When triclinic CuP10 (P-1) is calculated with optB88-vdW//rev-vdW-DF2 (remark: not checked against measurements), the formation energy from the elements (from solid Cu and black phosphorus) is -0.06 eV per atom.
When B2 RhAl is calculated with optB88-vdW//rev-vdW-DF2, the formation energy from the elements is -1.07 eV per atom. As measured, it has a formation enthalpy of -212.7 kJ/mol (powder, direct synthesis calorimetry).
When monoclinic PdBr2 (C2/c) is calculated with optB88-vdW//rev-vdW-DF2 (remark: not checked against measurements; counts from a falsely ferromagnetic state of an element; has imaginary modes), the formation energy from the elements (from solid Pd and Br₂ gas) is -0.56 eV per atom.
We ran r²SCAN+rVV10//rev-vdW-DF2 on NiSi2 (Fm-3m) and found that its formation energy from the elements is -0.36 eV per atom. When it is measured, the formation enthalpy is -20.7 kcal/mol (CaF2 type).
When gamma2-CoZn13 is calculated with rev-vdW-DF2 (remark: not checked against measurements), the formation energy from the elements is -0.05 eV per atom.
We ran rev-vdW-DF2 on tetragonal Ti3P (P42/n) (remark: not checked against measurements) and found that its formation energy from the elements (from solid Ti and black phosphorus) is -0.89 eV per atom.
We ran rev-vdW-DF2 on hexagonal HfBr3 (P63/mcm) (remark: not checked against measurements; has imaginary modes; open d shells are described poorly without a U) and found that its formation energy from the elements (from solid Hf and Br₂ gas) is -1.55 eV per atom.
When C14 HfAl2 is calculated with RPBE//rev-vdW-DF2, the formation energy from the elements is -0.44 eV per atom.
When cubic NiAl (Pm-3m) is calculated with r2SCAN meta-GGA, the formation energy from the elements is -0.67 eV per atom. As measured, it has a formation enthalpy of -117 kJ/mol.
We ran rev-vdW-DF2 on MoP (P-6m2) (remark: not checked against measurements) and found that its formation energy from the elements (from solid Mo and black phosphorus) is -0.68 eV per atom.
We ran optB88-vdW//rev-vdW-DF2 on cubic TiF2 (Fm-3m) (remark: not checked against measurements; open d shells are described poorly without a U) and found that its formation energy from the elements is -2.98 eV per atom.
We ran RPBE//rev-vdW-DF2 on cubic ZrZn22 (Fd-3m) (remark: not checked against measurements) and found that its formation energy from the elements is -0.06 eV per atom.
We ran rev-vdW-DF2 on orthorhombic Ti7Cl16 (Pnnm) (remark: not checked against measurements; open d shells are described poorly without a U) and found that its formation energy from the elements is -1.74 eV per atom.
We ran rev-vdW-DF2 in VASP on B2 CoAl (Pm-3m) and found that its formation energy from the elements is -0.61 eV per atom. When CoAl (Pm-3m) is measured, the formation enthalpy is -26 kcal/mol (298 K).
We ran rev-vdW-DF2 on orthorhombic W3O8 (Pbam) (remark: not checked against measurements) and found that its formation energy from the elements is -2.24 eV per atom. As measured, W3O8 (monoclinic) has a formation enthalpy of -2.143 eV/atom (298 K).
We ran RPBE//rev-vdW-DF2 on hexagonal Rh5B4 (P63/mmc) (remark: not checked against measurements; has imaginary modes) and found that its formation energy from the elements is -0.38 eV per atom.
When cubic HfZn22 (Fd-3m) is calculated with optB88-vdW//rev-vdW-DF2 (remark: not checked against measurements), the formation energy from the elements is -0.04 eV per atom.
When orthorhombic V4P3 (Cmcm) is calculated with rev-vdW-DF2 (remark: not checked against measurements), the formation energy from the elements (from solid V and black phosphorus) is -0.87 eV per atom.
When WC-type RuB is calculated with RPBE//rev-vdW-DF2 (remark: not checked against measurements), the formation energy from the elements is -0.33 eV per atom.
We ran optB88-vdW//rev-vdW-DF2 on rhombohedral ZrBr2 (R-3) (remark: not checked against measurements; has imaginary modes; open d shells are described poorly without a U) and found that its formation energy from the elements (from solid Zr and Br₂ gas) is -1.55 eV per atom.
When cubic Cu5Zn8 (I-43m) is calculated with r²SCAN+rVV10//rev-vdW-DF2 (remark: not checked against measurements), the formation energy from the elements is -0.13 eV per atom. Measurements on it find a formation enthalpy of -158 kJ/mol, or -0.126 eV/atom (298 K).
We ran optB88-vdW//rev-vdW-DF2 on monoclinic NbCl4 (C2/m) (remark: not checked against measurements) and found that its formation energy from the elements is -1.55 eV per atom. When NbCl4 (C2/m) is measured, the formation enthalpy is -694.5 kJ/mol (298 K).
When cubic CoSi2 (Fm-3m) is calculated with r2SCAN meta-GGA, the formation energy from the elements is -0.41 eV per atom. In experiments on it, the formation enthalpy is -103 kJ/mol.
We ran rev-vdW-DF2 on MoSi2-type Ti2Zn (remark: not checked against measurements) and found that its formation energy from the elements is -0.16 eV per atom.
We ran optB88-vdW//rev-vdW-DF2 on RhF3 (R-3c) (remark: not checked against measurements) and found that its formation energy from the elements is -1.70 eV per atom. In experiments on RhF3 (R-3c), the formation enthalpy is -143.6 kcal/mol (298 K).
When C15 ScAl2 is calculated with optB88-vdW//rev-vdW-DF2, the formation energy from the elements is -0.51 eV per atom. As measured, ScAl2 (Fd-3m) has a formation enthalpy of -141.6 kJ/mol, or -0.4892 eV/atom (reaction calorimetry).
We ran r²SCAN+rVV10//rev-vdW-DF2 on hexagonal TaN (P-62m) (remark: not checked against measurements) and found that its formation energy from the elements is -1.42 eV per atom. Experimentally, TaN (phase not stated) has a formation enthalpy of -252 kJ/mol (298 K).